Simulation summary

Au₂Ag₈InSb (C2/m, monoclinic) (under 2.5 GPa pressure) was studied in PET-MAD-S 1.6 (machine-learned potential) (remark: without LO-TO splitting), where its highest phonon wavenumber at q = 0 (without LO–TO splitting) equals 160 1/cm.
Within PET-OMat-S (machine-learned potential), B20 RuGe (uniaxial [001] strain of -2%) (remark: without LO-TO splitting) is found to have a highest phonon wavenumber at q = 0 (without LO–TO splitting) of 290 1/cm.
Within HSE06, IrN₂ (P2₁/c, monoclinic) (uniaxial [010] strain of -1.2%) (remark: without LO-TO splitting) is found to have a highest phonon wavenumber at q = 0 (without LO–TO splitting) of 984 1/cm.
Within SevenNet-l3i5 (machine-learned potential), Ca₂SnGeS₄ (P2/m, monoclinic) (remark: without LO-TO splitting) is found to have a highest phonon wavenumber at q = 0 (without LO–TO splitting) of 243 1/cm.
Cs₃RbTe₂ (P-4m2, tetragonal) (under 0.5 GPa pressure) was studied in r2SCAN+D3(BJ)-ATM (remark: without LO-TO splitting), where its highest phonon wavenumber at q = 0 (without LO–TO splitting) equals 89 1/cm.
Within r2SCAN, half-Heusler HfPtGe (F-43m) (at 15 GPa) (remark: without LO-TO splitting) is found to have a highest phonon wavenumber at q = 0 (without LO–TO splitting) of 211 1/cm.
CdHgZn₂S₄ (R3m, rhombohedral) was studied in r2SCAN (remark: without LO-TO splitting), where its highest phonon wavenumber at q = 0 (without LO–TO splitting) equals 334 1/cm.
Within r2SCAN, KLuO₂ (P6₃/mmc, hexagonal) (under +6.75% shear between [1-100] and [11-20]) (remark: without LO-TO splitting) is found to have a highest phonon wavenumber at q = 0 (without LO–TO splitting) of 514 1/cm.
Within PBEsol, AlN (P6₃/mmc, hexagonal) (remark: without LO-TO splitting) is found to have a highest phonon wavenumber at q = 0 (without LO–TO splitting) of 786 1/cm. As measured, AlN (F-43m) has a highest zone-centre phonon of 646 cm⁻¹ (film, infrared spectroscopic ellipsometry).
LaCuO3 (R-3c) (+2.4% uniaxial strain along [11-20]) was studied in PBEsol (remark: without LO-TO splitting), where its highest phonon wavenumber at q = 0 (without LO–TO splitting) equals 589 1/cm.
Within PBEsol, BeHg3Te4 (P-43m) (remark: without LO-TO splitting) is found to have a highest phonon wavenumber at q = 0 (without LO–TO splitting) of 403 1/cm.
Within PET-MAD-S 1.6 (machine-learned potential), MoAs2 (C2/m) (+6.75% shear strain between [001] and [010]) (remark: without LO-TO splitting) is found to have a highest phonon wavenumber at q = 0 (without LO–TO splitting) of 278 1/cm.